- K2HgSnS4 [C2, no. 5]: r2SCAN computed Eg^dir 2.350 eV
- Cd3Be5S4Se4 [P3m1, no. 156]: PBEsol CBM effective mass 0.21 m_e
- NbIr [Pmma, no. 51]: LDA (remark: doubtful: it includes the strain energy of another functional's geometry) heat of formation -0.53 eV atom⁻¹
- NbMo3Se7Te [P3m1]: r2SCAN+D3(BJ) N(E) within ~0.4 eV of EF 0.252 states/eV per atom
- BaZrPI [R3m, no. 160]: sX-LDA computed band gap 0.00 eV
- CeIr3B [Pm-3m, no. 221], -2.4% biaxial strain in the (001) plane: PBEsol (remark: doubtful) N(E) within ~0.2 eV of EF 1.610 states/eV per atom
- chalcopyrite CuInTe2, -2.25% uniaxial strain along [001]: GLLB-SC computed Eg^dir 0.669 eV [observed: unstrained CuInTe2 (I-42d): band gap = 0.95 eV]
- Ag2GeS2Te [Imm2]: MS1 hole effective mass (harmonic mean over directions) 0.161 m_e
- Hf5Zn3 [P4/mmm]: r2SCAN atomic volume 19.0 Å³ per atom
- Ca2NiCu3Ga4 [P-4m2]: MACE-MPA-0 (machine-learned potential) heat of formation -0.35 eV atom⁻¹
- Cd3Zn5S6Te2 [P3m1, no. 156]: Stillinger-Weber (force field) atomic volume 23.8 Å³ per atom
- C28H20F4N6 [P2_1/m, no. 11]: r2SCAN+D3(BJ) (remark: doubtful: the cell isn't fully relaxed) atomic volume 10.0 Å³ per atom [observed: volume = 10.27 Å³/atom (150 K, diffraction)]
- TaCo3Al2 [P4/mmm]: r2SCAN N(E) within ~0.2 eV of EF 0.444 states/eV per atom, arithmetic mean of the Voigt and Reuss shear moduli 121.9 GPa, Hill-averaged Young's modulus 307.3 GPa, elastic stiffness coefficient c11 357.2 GPa, elastic stiffness coefficient c12 145.3 GPa, elastic stiffness coefficient c13 138.8 GPa
- Be2Zn5S7 [R3m, no. 160], +2% biaxial strain in the (0001) plane: r2SCAN CBM effective mass 0.26 m_e
- ScB12 [Fm-3m, no. 225]: HSE06 atomic volume 7.7 Å³ per atom [observed: volume = 7.80 Å³/atom (diffraction)]
- SrMg5P4 [P-3m1]: r2SCAN computed band gap 1.60 eV